Compound; Space group; System; Theory; Remark; Result; observed
Pb2HfTiO6; Fm-3m; +2% biaxial strain in the (001) plane; MACE-MPA-0 (machine-learned potential); -; "energy relative to the unstrained cell 10.15 meV/atom; mean in-plane stress, positive in tension 5.861 GPa"; -
Bi2Te3; R-3m; +1.6% biaxial strain in the (0001) plane; PET-OMAD-S+D3(BJ) (machine-learned potential); -; volume 31.9 Å³ per atom; unstrained Bi2Te3 (R-3m): volume = 33.95 Å³/atom (diffraction)
T2-MgAl2C2; P-3m1; -; revPBE; -; formation energy -0.10 eV per atom; -
AlAgCo2; P-6m2, #187; -; PBE; -; net magnetic moment 0.50 μB per atom; -
Zn5Cd3O8; Amm2, #38; -; HSE06@PBE; -; computed smallest direct gap 1.711 eV; -
PbTi3; P6_3/mmc, #194; biaxial ε_∥ = +3.6%, (0001) plane; EAM (force field); -; "energy relative to the unstrained cell 12.59 meV/atom; mean in-plane stress, positive in tension 2.261 GPa"; -
CdMgCl4; -; sheet; SevenNet-0 (machine-learned potential); without LO-TO splitting; highest zone-center phonon frequency 255 cm⁻¹; -
AsSbSe2Te; R3m; -; LDA (VWN); doubtful: the gap is so narrow that the bands may be inverted; hole mass (harmonic mean over directions) 0.135 m_e; -
NiPtSi2; Pmn2_1, #31; biaxial ε_∥ = -3%, (001) plane; PET-MAD-S 1.6 (machine-learned potential); -; "energy relative to the unstrained cell 19.07 meV/atom; mean in-plane stress, positive in tension -7.818 GPa"; -
InCu5; Pmm2, #25; -; LDA; -; density of states within about 0.4 eV of the Fermi level 0.285 states/eV per atom; -
rock-salt CsF; -; -; HSE06@PBE; -; computed smallest direct gap 7.598 eV; -
AlGaNAs; P3m1, #156; biaxial ε_∥ = -1%, (0001) plane; SevenNet-0 (machine-learned potential); without LO-TO splitting; highest zone-center phonon frequency 599 cm⁻¹; -
PtSnSe4; P2/m, #10; -; PBE+D3(BJ); -; "density 7.754 g/cm³; mean distance to the nearest neighbour 2.567 Å; lattice constant a 5.356 Å; lattice constant b 3.823 Å; lattice constant c 6.588 Å; β of the conventional cell 90.92 °"; -
Mo2NbCN2; P3m1, #156; -; PBE; -; density of states within about 0.2 eV of the Fermi level 0.332 states/eV per atom; -
InTlI2; P4/mmm, #123; -; WC; doubtful; hole mass (harmonic mean over directions) 0.247 m_e; -
Al3GaAs3Sb; Pmm2, #25; -; MACE-MPA-0 (machine-learned potential); -; volume 24.9 Å³ per atom; -